Simulation summary

| Compound | Space group | System | Method | Remark | Result | expt. |
|---|---|---|---|---|---|---|
| W2NbSiGe5 | Cm, #8 | - | DFT-PBEsol | - | avg. NN distance at the Nb site (10 neighbors) 2.711 Å | - |
| NiCoFeMn | P3m1, #156 | - | DFT-PBEsol | - | cell volume per atom 10.2 Å³ per atom | - |
| MoWNbSi6 | Fmm2, #42 | +1.6% (001) biaxial strain, out-of-plane dimension fixed | DFT-PBEsol | - | electronic DOS in a window of about ±0.2 eV centered on the Fermi energy 0.304 states/eV per atom; E(ε) − E(0) 11.59 meV/atom; average in-plane stress (tensile positive) 8.291 GPa | - |
| SrKCO3F | P-6m2, #187 | uniaxially strained by +0.75% along [0001] | DFT-PBEsol | without LO-TO splitting | ω_max(Γ) 1430 cm⁻¹ | - |
| Cd2Fe3Mn3 | P-6m2, #187 | - | PET-OMat-S (machine-learned potential) | - | cell volume per atom 14.8 Å³ per atom | - |
| AlGa2P3 | Cm, #8 | - | DFT-PBEsol | - | relative energy taking the Cmc21 atomic ordering with 44% unlike-species pairs as zero 0.136 meV/atom | - |
| Al3NiRu | I4mm, #107 | - | DFT-PBE | - | ΔH_f -0.61 eV/atom | - |
| AuCl | I4/mmm, #139 | - | DFT (LDA) | - | electronic DOS in a window of about ±0.2 eV centered on the Fermi energy 0.299 states/eV per atom; ⟨v_F⟩ 7.105 10⁵ m/s | - |
| CdSiBi2 | I-42d, #122 | - | DFT-PBEsol | - | density ρ 7.026 g/cm3; average nearest-neighbor distance 2.736 Å; cell length a 6.527 Å; unit-cell edge length c 12.39 Å; avg. NN distance at the Bi site (4 neighbors) 2.782 Å | - |
| Nb3W | P4/mmm, #123 | lattice parameters set to WMo3 values | DFT-PBE | - | Θ_D (elastic) 301.6 K | - |
| MgTe | Fm-3m, #225 | +0.5% (001) biaxial strain | DFT-PBEsol | - | E(ε) − E(0) 0.420 meV/atom; average in-plane stress (tensile positive) 0.540 GPa | - |
| AlCuAg | P3m1, #156 | - | PW91 | - | electronic DOS in a window of about ±0.2 eV centered on the Fermi energy 0.304 states/eV per atom; ⟨v_F⟩ 9.486 10⁵ m/s | - |
| YSc4InN6 | Cm | -3% uniaxial strain along [010] | DFT-PBEsol | - | cell volume per atom 11.8 Å³ per atom | - |
| NiPdGe | P63/mmc, #194 | - | SevenNet-l3i5 (machine-learned potential) | - | cell volume per atom 13.6 Å³ per atom | - |
| Al4CuRu | P4/mmm, #123 | -1% (001) biaxial strain | DFT (r2SCAN) | - | electronic DOS in a window of about ±0.2 eV centered on the Fermi energy 0.311 states/eV per atom; E(ε) − E(0) 2.224 meV/atom; average in-plane stress (tensile positive) -2.324 GPa | - |
| NbTa2Si6 | C222, #21 | - | DFT-PBE | - | cell length a 4.810 Å; b 8.336 Å; unit-cell edge length c 6.607 Å; density ρ 7.813 g/cm3; average nearest-neighbor distance 2.586 Å | - |
| Al8SrBa | Cmmm, #65 | uniaxially strained by +1.6% along [100] | DFT-PBE | - | cell length a 6.489 Å; b 11.25 Å; unit-cell edge length c 6.372 Å; density ρ 3.147 g/cm3; average nearest-neighbor distance 2.838 Å; shortest Sr–neighbor distance in the first coordination shell 3.452 Å | - |
| SnTe2 | P-3m1, #164 | - | rev-vdW-DF2 | without LO-TO splitting | ω_max(Γ) 133 cm⁻¹ | - |
| AlYO3 | I4/mcm, #140 | - | DFT-PBEsol | doubtful | harmonic average of the effective mass of holes over crystal directions 0.961 m0 | - |
| K2NiO2 | I4/mmm | -3.6% biaxial strain in the (001) plane | DFT-PBEsol | - | net spin moment 0.40 μB per atom | - |
| RuTiO4 | Cmmm, #65 | +1.5% (100) biaxial strain | PET-OMat-S (machine-learned potential) | - | cell volume per atom 11.1 Å³ per atom | - |
| hexagonal close-packed Ru | - | -1.2% (11-20) biaxial strain | DFT (r2SCAN) | - | cell volume per atom 13.3 Å³ per atom | unstrained Ru (P63/mmc): volume 13.57 Å³/atom (diffraction) |
| hcp Ti | - | - | rev-vdW-DF2 | - | elastic stiffness constant C13 82.84 GPa; elastic stiffness constant C33 193.1 GPa; elastic stiffness constant C44 37.37 GPa; Voigt-Reuss-Hill Poisson ratio ν_VRH 0.349; longitudinal wave velocity of the polycrystalline aggregate 6.053 km s⁻¹; polycrystalline transverse sound velocity 2.917 km s⁻¹ | C13 69 GPa (hcp), C33 180.7 GPa (single crystal, 300 K), C44 46.7 GPa (single crystal, 300 K), Poisson's ratio 0.34 (>99% pure), longitudinal speed of sound 6000 m/s, or 6 km/s (293 K), transverse speed of sound 3.12 km/s |
| SiGe3N4O2 | P1, #1 | uniaxially strained by +1.6% along [010] | PBE0@PBE | - | calculated minimum direct energy gap 5.251 eV | - |